First-principles data

Q: What does AM05 give for AlCu7 (Fm-3m, No. 225)?
A: The volume per atom is 11.7 Å³ per atom.

Q: What does GFN1-xTB (tight binding) give for GeSi (P63mc, No. 186) (+0.5% (10-10) biaxial strain)?
A: The volume per atom is 23.3 Å³ per atom.

As measured, HgS (P3221) has a volume of 23.55 Å³/atom (diffraction).
Q: What does r2SCAN+D3(BJ) give for cinnabar (HgS) (P3221, No. 154) (remark: doubtful)?
A: The volume per atom is 24.2 Å³ per atom.

Task: estimate the DFT-r2SCAN result for La4S2SeSn (I-4m2, No. 119).
Answer: volume per atom 29.0 Å³ per atom

Q: What does DFT-PBEsol give for CGaW2 (P63/mmc, No. 194) (under an applied pressure of 4.5 GPa)?
A: The volume per atom is 12.8 Å³ per atom.

Q: What does PET-OMat-S (machine-learned potential) give for K2O2Zn (I4/mmm, No. 139)?
A: The volume per atom is 21.1 Å³ per atom.

Task: estimate the rigid-ion Morse (force field) result for BaO (P63/mmc, No. 194) (under an applied pressure of 2 GPa).
Answer: volume per atom 24.8 Å³ per atom

Q: What does rigid-ion Morse (force field) give for Mg5O6Zn (P-6m2, No. 187) (under an applied pressure of 8 GPa)?
A: The volume per atom is 10.6 Å³ per atom.